Computed values

crystal	symmetry	system	functional	remark	result	measured
CB4Cl6O	R3m, #160	applied [11-20]–[0001] shear of +3%	CAM-B3LYP	-	calculated band gap Eg 8.5 eV	-
silver mercury sulfide (AgHgS)	Ima2, #46	-	r2SCAN+D3(BJ)	-	threshold energy for strong absorption (10 per micrometer) 1.913 eV; reflectance at 589 nm 36.82 %; n at 589 nm 3.897; imaginary part of the refractive index at 589 nm 0.833; n at 193 nm 1.522; imaginary part of the refractive index at 193 nm 1.736	-
cubic perovskite SrFeO3	Pm-3m	-1% biaxial strain in the (001) plane	HLE17	-	net magnetic moment μ 0.8 μB/atom	unstrained SrFeO3 (Pm-3m): saturation moment per atom = 0.7 μB (in a saturating field, 4 K, pulsed-field magnetization along [111])
Ba2Al7Sn	P-4m2	-	PET-OMat-S (machine-learned potential)	without LO-TO splitting	highest optical phonon frequency at Γ 321 cm⁻¹	-
Zr6CO2	P-31m, #162	-	PET-MAD-S 1.6 (machine-learned potential)	-	single-crystal elastic constant C44 66.91 GPa; νH 0.298; longitudinal wave velocity of the polycrystalline aggregate 5.818 km s⁻¹; S-wave velocity of the polycrystalline material 3.118 km s⁻¹; elastic-constant Debye temperature TD 409.4 K	-
lithium iron boride (LiFe2B2)	I4/mmm, #139	-	DFT-PBEsol	-	net magnetic moment μ 0.0 μB/atom	-
PbSnO3 (lead metastannate)	R-3, #148	uniaxial [1-100] strain of +3%	DFT-PBEsol	-	strain energy 4.979 meV per atom; uniaxial stress σ (positive in tension) 3.149 GPa	-
Fe-Ir compound FeIr2	P-3m1, #164	up-up-down magnetic order	AM05	-	net magnetic moment μ 0.2 μB/atom	-